formula, space group, system, functional, remark, result, measured
BiSbSeTe2, Cm, -3% biaxial strain in the (001) plane, PBE+D3(BJ), -, distance from selenium to the furthest atom in its first coordination sphere 3.087 Å; strain perpendicular to the (001) plane 2.805 %, -
In3GaPSb2As, Pmm2, -, r2SCAN, -, lowest zone-center optical phonon frequency (negative if imaginary) 44.71 1/cm, -
β-cristobalite silicon dioxide, Fd-3m, -, non-SCC DFTB (tight binding), -, lowest zone-center optical phonon frequency (negative if imaginary) -103.1 1/cm, -
AgSbVO4, P4_322, -, r2SCAN, -, highest spin magnetic moment among all atomic sites 1.730 Bohr magnetons, -
CsCl-type YAu, -, -, PBE, -, c44 34.73 GPa; Hill-averaged Poisson ratio 0.328; longitudinal sound speed in the polycrystalline material 3.603 km/s; v_t (polycrystal) 1.825 km/s; θ_D from the mean sound velocity 212.9 K, -
Ba2H3NO6, P-62m, +2% uniaxial strain along [0001], PBEsol, -, unit-cell parameter a 6.859 Å; length of lattice vector c 3.833 Å; D_calc 4.122 g/cm³; average nearest-neighbor distance 1.373 Å; shortest bond length from Ba to its first coordination sphere 2.777 Å; distance from barium to the furthest atom in its first coordination sphere 3.055 Å, "unstrained Ba2H3NO6 (P-62m): a = 6.907, c = 3.803 Å (single crystal, single-crystal X-ray diffraction)"
Li3Au, Fm-3m, -, r2SCAN, -, density of electronic states g(E) within roughly 0.2 eV on either side of the Fermi level 0.301 states/eV per atom; average Fermi velocity 7.808 10⁵ m/s; G_VRH 10.40 GPa; VRH Young's modulus 28.50 GPa; c11 39.13 GPa; c12 35.52 GPa, -
Hf2Zr3S10, C2/m, -, SevenNet-l3i5 (machine-learned potential), -, G_VRH 37.90 GPa; VRH Young's modulus 101.4 GPa; Hill-averaged Poisson ratio 0.337; longitudinal sound speed in the polycrystalline material 5.376 km/s; v_t (polycrystal) 2.663 km/s; θ_D from the mean sound velocity 329.5 K, -
CaNb2Se6, P4_2/mnm, -, SevenNet-0 (machine-learned potential), -, formation enthalpy -0.83 eV per atom, -
normal spinel magnesium gallate, -, at 1.5 GPa, CHGNet 0.3.0 (machine-learned potential), -, mean atomic volume 10.7 Å³ per atom, -
KSn4P3O12, R3c, -2.4% biaxial strain in the (0001) plane, PBE, -, mean atomic volume 17.8 Å³ per atom, "unstrained KSn4P3O12 (R3c): volume = 16.74 Å³/atom (293 K, diffraction)"
NbWAl10, R-3, +1% uniaxial strain along [0001], r2SCAN, -, density of electronic states g(E) within roughly 0.4 eV on either side of the Fermi level 0.205 states/eV per atom; energy difference ΔE with respect to the unstrained lattice 1.288 meV per atom; longitudinal stress in uniaxial tension (+) or compression (−) 2.603 GPa, -
La2Ni2GaAs, Imm2, -, PBEsol, -, unit-cell parameter a 4.088 Å; unit-cell parameter b 4.122 Å; length of lattice vector c 14.50 Å; D_calc 7.339 g/cm³; average nearest-neighbor distance 2.628 Å; shortest bond length from Ga to its first coordination sphere 2.402 Å, -
InGaPAs, P3m1, +2% biaxial strain in the (0001) plane, r2SCAN+D3(BJ), -, energy difference ΔE with respect to the unstrained lattice 8.810 meV per atom; mean in-plane stress σ_∥ (positive = tensile) 2.894 GPa, -
Ni2CuZn3, P4/mmm, -1% biaxial strain in the (110) plane, PET-OMat-S (machine-learned potential), -, mean atomic volume 12.2 Å³ per atom, -
zirconium diphosphide, Pnma, +2% uniaxial strain along [010], RPBE, -, density of electronic states g(E) within roughly 0.4 eV on either side of the Fermi level 0.174 states/eV per atom, -
Y2Sc2InGa2N7, Imm2, -, HSEsol, -, theoretical direct band gap 2.221 eV, -
OsC2, Pmmn, -, PET-OMat-S (machine-learned potential), -, mean atomic volume 12.1 Å³ per atom, -
cotunnite titania, -, -, r2SCAN, -, D_calc 5.183 g/cm³; average nearest-neighbor distance 2.008 Å; unit-cell parameter a 5.183 Å; unit-cell parameter b 3.158 Å; length of lattice vector c 6.253 Å; average distance from the Ti site to its 7 nearest neighbors 2.052 Å, TiO2 (phase not stated): density = 4.26 g/cm³ (theoretical density)
TiNbN2, P4/mmm, -, PBE, -, D_calc 6.864 g/cm³; average nearest-neighbor distance 2.168 Å; unit-cell parameter a 3.066 Å; length of lattice vector c 4.343 Å; minimum nearest-neighbour distance for Nb 2.168 Å, -
Sc2AlN3, Immm, +1% biaxial strain in the (001) plane, PBEsol, doubtful, m_e* 0.30 m0, -
Fe4Co3Ni, I4/mmm, +2.4% biaxial strain in the (100) plane, r2SCAN, -, mean atomic volume 11.8 Å³ per atom, -
AlAs, Pa-3, -, r2SCAN, -, mean atomic volume 21.2 Å³ per atom, AlAs (F-43m): volume = 22.67 Å³/atom (diffraction)
antifluorite potassium selenide, Fm-3m, -, PBEsol0, -, theoretical direct band gap 4.032 eV, -